Computed values

r2SCAN run on laurionite-type BaClHO finished: bulk modulus under hydrostatic loading = 38.9 GPa
r2SCAN run on B₂Ir₃Yb in P6/mmm finished: bulk modulus under hydrostatic loading = 254 GPa
r²SCAN+rVV10 run on As₃Ba₂Ti in Cmcm finished: bulk modulus under hydrostatic loading = 49.7 GPa
r2SCAN run on Se₈Ti₅Tl in C2/m finished: bulk modulus under hydrostatic loading = 53.2 GPa
r2SCAN run on F₇LaSn in P2₁/c finished: bulk modulus under hydrostatic loading = 36.8 GPa
r²SCAN+rVV10 run on AsGaSeSi in P3m1 finished: bulk modulus under hydrostatic loading = 24.6 GPa
r²SCAN+rVV10 run on Ga₂Se₃ in I4₁md finished: bulk modulus under hydrostatic loading = 28.4 GPa [measured: Ga2Se3 (Cc): bulk modulus 51 GPa (powder, high-pressure X-ray diffraction)]
r2SCAN run on B₆O₁₈Sr₇Zr in R-3 finished: bulk modulus under hydrostatic loading = 45.0 GPa
r2SCAN run on BiO₆PdSb in P-31c finished: bulk modulus under hydrostatic loading = 145 GPa
r²SCAN+rVV10 run on Ba₄OSbSn in Cmcm finished: bulk modulus under hydrostatic loading = 33.7 GPa
r2SCAN run on La6SiN4 in Cmcm finished: bulk modulus under hydrostatic loading = 86.7 GPa
r²SCAN+rVV10 run on BeF₃H₄N in P2₁/c finished: bulk modulus under hydrostatic loading = 10.3 GPa